DFT results

hybrid DFT (HSE06) predicts that the (10-10) surface of B8 MgTe (slab thickness = 14.5 Å) has a computed minimum direct energy gap of 2.208 eV. Experimentally, bulk MgTe (F-43m) has a band gap of 3.6 eV. DFT (LDA) gives the (11-20) surface of LiNbS3 in R3c, #161 (slab thickness = 9.5 Å) (remark: doubtful: it includes the strain energy of another functional's geometry) a surface energy per unit area of 0.62 J/m^2. DFT (PBEsol) gives the (001) surface of Cd2P3I in C2/c, #15 (slab thickness = 14.7 Å) a surface energy per unit area of 0.74 J/m^2. HSE06@PBE predicts that the (110) surface of CsBrF in I4/mmm, #139 (slab thickness = 9.1 Å) has an ionization energy of 6.64 eV.